crystal; space group; case; functional; remark; result; experimental value
Hf4AlC2Se; No. 187; biaxially strained by +0.75% in the (0001) plane; optB86b-vdW; -; density of electronic states g(E) within roughly 0.2 eV on either side of the Fermi level 0.197 states/eV per atom; -
UFe4Al; No. 216; -; PBEsol+SOC; doubtful; magnetization M 0.76 μB per atom; -
Ti3MoSi4C8; R3m; at 6 GPa; DFT (LDA); -; density of electronic states g(E) within roughly 0.4 eV on either side of the Fermi level 0.233 states/eV per atom; -
Zr3TiHf2Ge4; Amm2; -; DFT (r2SCAN); -; volume per atom 18.7 Å^3/atom; -
PbCaZnS3; No. 63; -; HLE16; -; hole effective mass (harmonic mean over directions) 0.829 m_e; -
C20H28Br2O4; P21/c; at 2 GPa; optB88-vdW; doubtful; effective mass of electrons 7.25 m_e; -
Ba4O3; R-3m; at 4 GPa; rev-vdW-DF2; -; density of electronic states g(E) within roughly 0.2 eV on either side of the Fermi level 0.368 states/eV per atom; -
Y2Hf3NbRh6; No. 107; -; DFT-PBEsol; -; ΔH_f -0.74 eV per atom; -
MgTi3Ru4; No. 166; biaxially strained by +1% in the (0001) plane; hybrid DFT (HSE06); -; volume per atom 14.4 Å^3/atom; -
NaBrF6; R-3m; -; DFT (LDA); doubtful; effective mass of electrons 1.55 m_e; -
Ti3ReSe8; P-3m1; -; rev-vdW-DF2; -; volume per atom 21.1 Å^3/atom; -
RbIBr; Cm; -; DFT (r2SCAN); -; compression modulus 9 GPa; -
MgGeP2; No. 122; -; hybrid DFT (HSE06); -; effective mass of electrons 0.34 m_e; -
C18H14O2Se2; No. 2; -; r2SCANh; -; computed band gap E_g 1.46 eV; -
tetragonal perovskite SrHfO3; -; -; r2SCANh; -; computed band gap E_g 5.50 eV; SrHfO3 (cubic perovskite, Pm-3m): band gap 6.1 eV
La4Ni3O8; I4/mmm; at 6 GPa; DFT (r2SCAN); -; volume per atom 13.0 Å^3/atom; La4Ni3O8 (I4/mmm) at ambient pressure: volume 13.72 Å³/atom (diffraction)
CSe2; No. 136; at 1.5 GPa; rev-vdW-DF2; doubtful; hole effective mass (harmonic mean over directions) 0.622 m_e; -
SnSi4CGe4; No. 119; -; SevenNet-l3i5 (machine-learned potential); -; ΔH_f 0.20 eV per atom; -
In4PSb3; I-42m; -; DFT (r2SCAN); -; volume per atom 32.6 Å^3/atom; -
NbNi2Cu3Al2; No. 156; -; SevenNet-0 (machine-learned potential); -; compression modulus 149 GPa; -
Cs3FeO4; No. 139; -; DFT (LDA); doubtful: it includes the strain energy of another functional's geometry; ΔH_f -1.43 eV per atom; -
double perovskite Ba2YNbO6; -; ε_[111] = -0.5%, uniaxial; HSE06@PBE; -; computed band gap E_g 4.89 eV; unstrained Ba2YNbO6 (Fm-3m): band gap 3.8 eV (powder, diffuse reflectance)
RhPt2Cu4Ni; No. 139; biaxially strained by -0.5% in the (001) plane; HISS+SOC; -; computed band gap E_g 0.00 eV; -
ZrCdMg2; P4/mmm; -; DFT (LDA); -; computed band gap E_g 0.00 eV; -